First-principles data

Q: What does revPBE give for gallium aluminum nitride (Ga$_{2}$AlN$_{3}$) (P3m1)?
A: The calculated lowest direct bandgap is 2.155 eV.
In the lab, Ga2AlN3 (alloy, P63mc) shows a band gap of 4.09 eV (film, photoluminescence peak).

Q: What does PBE give for zinc aluminum selenide (ZnAl$_{2}$Se$_{4}$) (Fd$\bar{3}$m)?
A: The calculated density is 4.729 g/cm^3, the avg. NN distance r$_{NN}$ is 2.515 angstrom, the cell length a is 10.69 angstrom and the average Zn-site bond length (4 nearest neighbors) is 2.490 angstrom.
In the lab, it shows a density of 4.84 g/cm³ (spinel, high-pressure phase, made at 4.5 GPa and 400 C, X-ray density) and a = 10.61 Å (spinel, metastable high-pressure phase).

Task: estimate the PBE result for silver arsenide (AgAs$_{2}$) (Pnnm).
Answer: DOS within ~0.2 eV of E$_{F}$ 0.262 states/eV per atom

Q: What does PBEsol give for niobium aluminum antimonide (Nb$_{6}$AlSb) (Pm$\bar{3}$)?
A: The E$_{f}$ is -0.21 eV/atom.

Q: What does r2SCAN give for L12 Pd$_{3}$Au (Pm$\bar{3}$m) (+1% biaxial strain in the (110) plane) (remark: doubtful)?
A: The mean magnitude of the group velocity on the Fermi surface is 2.660 10⁵ m/s.

Q: What does PBE+D3(BJ)+SOC give for rock-salt CsBr?
A: The calculated lowest direct bandgap is 4.093 eV.
When CsBr (Pm-3m) is measured, the band gap is 7.3 eV.

Task: estimate the RPBE result for ordered ScGa$_{0.5}$Al$_{0.5}$O$_{3}$ (R3).
Answer: calculated band gap 3.92 eV

Task: estimate the rigid-ion Morse (force field) result for Mg$_{2}$TiSiO$_{6}$ (Cm).
Answer: volume per atom 11.0 Å³ per atom